Crystal, Space group, observed, Theory, Remark, Result
Pb3ZnSnGe4O14, P1, -, r2SCAN meta-GGA, -, volume 14.1 Å³/atom
Y5Pd2Tl, P4/mmm, -, r2SCAN meta-GGA, the magnetic order is undecided, magnetic moment 0.00 μB/atom
Ni6Si2B, P-62m, -, r2SCAN meta-GGA, -, magnetic moment 0.00 μB/atom
Hg in Al3Ga29In4N36, -, -, VASP (PBE+U), -, barrier to hole capture 0.302 eV; radiative electron capture coefficient 0.246 10⁻¹³ cm³/s
LaAcAl4, P6/mmm, -, r2SCAN meta-GGA, -, formation energy -0.49 eV/atom
CsCu2Cl3, Cmcm, volume 26.35 Å³/atom (diffraction), r2SCAN meta-GGA, -, volume 26.5 Å³/atom
Zr5Al4, P6_3/mcm, -, r2SCAN meta-GGA, -, volume 19.9 Å³/atom
Ac3Sn, Pm-3m, -, DFT (PBE), -, magnetic moment 0.00 μB/atom